Computed values

Task: estimate the r2SCAN+rVV10 result for AgBiPo2 (Pnma).
Answer: net spin moment 0.00 μB/atom

Task: estimate the HSEsol result for Al2Se3 (P61).
Answer: V/N 24.6 Å³/atom
Experiment gives Al2Se3 (Cc) a volume of 24.63 Å³/atom (diffraction).

Task: estimate the r²SCAN result for AlBN2 (I-42d).
Answer: net spin moment 0.00 μB/atom

Q: What does r²SCAN give for Ba4ZnTiOs2O12 (P4/mmm)?
A: The E_form is -2.45 eV atom⁻¹.